We ran DFT (r2SCAN) on ScMnP (space group P4/nmm) and found that its atomic volume is 15.4 A^3/atom.

In experiments on Sr2GaNbO6 (I4/m), the band gap is 3.8 eV (powder, diffuse reflectance). We ran hybrid DFT (HSE06) on Sr2GaNbO6 (space group I4/m) and found that its calculated lowest direct bandgap is 5.06 eV, its mass density is 5.91 g/cc and its energy above the convex hull of competing phases is -9 meV per atom.

We ran DFT (r2SCAN) on LiLaAu2O5 (space group P1) and found that its atomic volume is 13.6 A^3/atom.

When Cr4Si2N7 (space group P-3m1) is calculated with DFT (r2SCAN), the mass density is 4.84 g/cc, the energy above the convex hull of competing phases is 73 meV per atom, the atomisation energy per atom is 5.29 eV/atom and the electronic density of states at the Fermi level N(EF) is 0.44 per eV per atom.

When CaPb2WO6 (space group R3) is calculated with DFT (r2SCAN), the mass density is 8.44 g/cc, the energy above the convex hull of competing phases is 48 meV per atom and the atomisation energy per atom is 5.45 eV/atom.

When Mn2TlSbTe (space group P4mm) is calculated with DFT (r2SCAN), the formation energy is -0.32 eV/atom.

As measured, ZnAs (Pbca) has a volume of 19.46 Å³/atom (100 K, diffraction). We ran DFT (r2SCAN) on CdSb-type zinc monoarsenide and found that its atomic volume is 19.4 A^3/atom.

We ran DFT (r2SCAN) on Li2PtP (space group P6_3/mmc) and found that its G is 34 GPa and its elastic modulus (E) is 88 GPa.

When TmPdGa2 (space group Cmcm) is calculated with DFT (PBE) (remark: 4f moments left out), the magnetic moment is 0.00 μB/atom.

When UVF6 (space group R-3) is calculated with r2SCAN+U, the formation energy is -3.61 eV/atom.

We ran r2SCAN+rVV10 on Li2CaAs2 (space group I4/mmm) and found that its formation energy is -0.95 eV/atom.

When Cs5AuSn4 (space group I-4) is calculated with r2SCAN with spin-orbit coupling, the valence-band-edge spin splitting calculated with r²SCAN is 6 meV, the CBM spin splitting (r2SCAN) is 40 meV and the r2SCAN VBM valley splitting is 6 meV.

When Ag2MgF4 (space group Cmmm) is calculated with hybrid DFT (HSE06), the formation energy is -2.17 eV/atom.

When Rb3KNa2P2 (space group P-3m1) is calculated with r2SCAN+rVV10, the formation energy is -0.38 eV/atom.

When Sc2Mo3Zn (space group P6_3/mmc) is calculated with DFT (PBE), the atomic volume is 17.9 A^3/atom.

When MnCoGa (space group P3m1) is calculated with DFT (r2SCAN), the magnetic moment is 0.35 μB/atom.